Simulation summary

DFT-r2SCAN run on Ti3NbO8 (P2/m) (remark: doubtful) finished: density of states within about 0.4 eV of the Fermi energy = 0.312 states/eV per atom
DFT-PBE run on TaSi3C2Ge2 (P3m1), at 4 GPa finished: volume per atom = 14 Å³ per atom
DFT-r2SCAN run on TiGe2O6 (C2) finished: Θ_D (elastic) = 287.5 K
PBE+D3(BJ) run on gallium(II) sulfide (R-3m) finished: ΔE relative to P63/mmc = 5.20 meV atom⁻¹
DFT-PBE run on CdHg3STe3 (Pmm2) finished: frequency of the lowest Γ-point optical mode (negative values denote imaginary frequencies) = 15.69 cm-1
DFT-PBEsol run on PbAg2AsI (P3m1) finished: cell length a = 4.418 Å, unit cell dimension c = 7.907 Å, mass density = 7.762 g cm⁻³, average distance from each atom to its closest neighbor = 2.717 Å, shortest I–neighbor distance in the first coordination shell = 2.942 Å, longest I–neighbour distance in the first coordination sphere = 3.580 Å
DFT-PBEsol run on fcc palladium, -1% (110) biaxial strain finished: volume per atom = 14 Å³ per atom; vs experiment: unstrained Pd (Fm-3m): volume 14.75 Å³/atom (diffraction)
DFT-PBE run on HfZrS4 (P-4m2) (remark: doubtful: it includes the strain energy of another functional's geometry) finished: enthalpy of formation = -1.3 eV atom⁻¹
RPBE run on Cu10ScSr (P6/mmm) finished: density of states within about 0.4 eV of the Fermi energy = 0.506 states/eV per atom
LAK run on YScN2 (Cm) (remark: doubtful) finished: m_e* = 0.24 mₑ
PET-MAD-S 1.6 (machine-learned potential) run on ScVSi2 (Pmc21), +4.5% uniaxial strain along [001] finished: strain energy = 13.02 meV atom⁻¹, stress along the uniaxial loading direction (positive for tension) = 6.406 GPa
PET-OMat-S (machine-learned potential) run on AlGaIn2N4 (Cm), +1.5% uniaxial deformation along [100] finished: strain energy = 2.496 meV atom⁻¹, stress along the uniaxial loading direction (positive for tension) = 3.936 GPa